Simulation summary

crystal	symmetry	case	method	remark	result	observed
PdPtAg7	P-6, No. 174	-	EAM (force field)	-	transverse elastic wave velocity in the polycrystal 1.675 km s⁻¹; Debye temperature from elastic constants 220.3 K	-
VPt	P4/mmm	(101) surface, 11.0 Å film	DFT-PBEsol	-	near-Fermi-level density of states (DOS, window half-width ≈ 0.2 eV) 0.948 states/eV per atom	-
Mg3Y3PtCuAl	P3	neutral Al-on-Mg antisite, 27-atom cell, from the pure elements	DFT-PBEsol	-	formation energy -0.67 eV	-
Ti8FeCo3In4	P1, No. 1	-	DFT-r2SCAN	-	near-Fermi-level density of states (DOS, window half-width ≈ 0.4 eV) 0.807 states/eV per atom; excess enthalpy over a mechanical mixture of C2/m Ti2CoIn and C2/m Ti2FeIn 3.430 meV/atom	-
CuPdBiSe3	P212121	-	DFT-r2SCAN	-	cell volume per atom 23.1 A^3/atom	volume = 22.66 Å³/atom (diffraction)
CoPd2Ni5	C2/m	-	DFT-PBEsol	-	net magnetic moment μ 0.68 μB/atom	-
Zr6C2N	P-31m, No. 162	zirconium-site hafnium, 1 of 18 replaced	GAM	doubtful: it includes the strain energy of another functional's geometry	substitution energy E_sub -0.07 eV	-
W5Ag2(100) slab	C2/m, No. 12	9.2 Å thick layer	DFT-HSE06	-	computed bandgap 0.00 eV	-
Ca3Mg8La	R3m, No. 160	neutral interstitial calcium, periodic cell with 48 atoms	DFT-HSE06	-	near-Fermi-level density of states (DOS, window half-width ≈ 0.4 eV) 0.564 states/eV per atom	-
Ti4TaRu	C2/m	(110) surface, 11.6 Å film	DFT-r2SCAN	-	near-Fermi-level density of states (DOS, window half-width ≈ 0.2 eV) 1.141 states/eV per atom	-
Cs2IrClBr5(100) slab	I4mm, No. 107	7.4 Å thick layer	DFT (LDA)	doubtful: it includes the strain energy of another functional's geometry	surface energy σ 0.18 J m-2	-
HfZrS2Te2	Cm, No. 8	-	r²SCAN+D3(BJ)	-	average interlayer spacing 6.470 Å	-
Au2Bi3	P63/mmc	(0001) surface, 6.7 Å film	DFT-HSE06	doubtful: it includes the strain energy of another functional's geometry	surface energy σ 0.47 J m-2	-
FePd2Zn	-	slab cut parallel to the (110) plane, ca. 8 Å thick	TM	-	net magnetic moment μ 0.86 μB/atom	-
Na2MnNiO4	P2/m	neutral Mn-on-Ni antisite, 32-atom cell, from the pure elements	TM	doubtful: it includes the strain energy of another functional's geometry	formation energy -1.59 eV	-
SnPtO4	P2/m	neutral Sn-on-Pt antisite, 24-atom cell	SOGGA	-	computed largest energy gap near the Fermi level 0.647 eV; computed ε(lowest unoccupied) − ε(highest occupied) 0.647 eV	-